DFT results

compound; symmetry; system; expt.; theory; remark; calculated direct gap Eg,dir [eV]
ilmenite cadmium metastannate; -; -; band gap = 3.07 eV (ilmenite); GGA-PBEsol; -; 1.303
ordered CuIn0.5Al0.5O2; P-3m1, #164; -1.5% uniaxial deformation along [0001], cell otherwise fixed; -; GGA-PBE; -; 1.341
ordered AlP0.5As0.5; P-4m2, #115; -; -; HSE; -; 2.248
ordered CaHf0.5Zr0.5O3; P4/mmm, #123; -; -; HSE06@PBE; -; 5.756
KLaTi2O6; Amm2, #38; (001) biaxial strain, ε = +1%; -; PW91; -; 2.410
AgP2; P21/c; +3% shear strain between [001] and [010]; -; PBE0; -; 2.016
Zr3Si3N8; R-3m, #166; at the lattice parameters of Ge3Si3N8; -; GGA-PBEsol; -; 1.074
BaSrTi2O6; P4mm; +1.6% uniaxial strain along [110]; BaSrTi2O6 (alloy, Pm-3m): smallest direct gap = 3.96 eV (film, optical transmittance); GGA-PBEsol; -; 2.073
ilmenite-type lithium metaniobate; R-3, #148; (0001) biaxial strain, ε = -1.5%; unstrained LiNbO3 (R3c): smallest direct gap = 3.9 eV (single crystal, 298 K, direct transition); HSE06@PBE; -; 5.921
litharge (plumbous oxide); -; -; smallest direct gap = 2.84 eV (300 K, optical absorption); r2SCAN+D3(BJ); -; 2.684
cadmium monosulfide; P-6m2, #187; -; CdS (P63mc): band gap = 2.41 eV; r2SCAN+D3(BJ); doubtful: the gap is so narrow that the bands may be crossed or inverted; 0.598
ordered AlTa0.5Nb0.5O4; Pnc2, #30; under biaxial strain of +1.5% in the (100) plane, other dimensions fixed; -; HSE06@PBE; -; 4.955
SnGe4Te5; Cm; -; -; r²SCAN; -; 0.636
CaLa2HfO6; P2_1/c, #14; -; -; GGA-PBEsol; -; 4.496
ZnSn2GeO4; Cm, #8; -; -; HSE06@PBE; -; 1.963
ordered NaTa0.5Nb0.5O3; Fm-3m, #225; -; -; HSE06@PBE; -; 3.798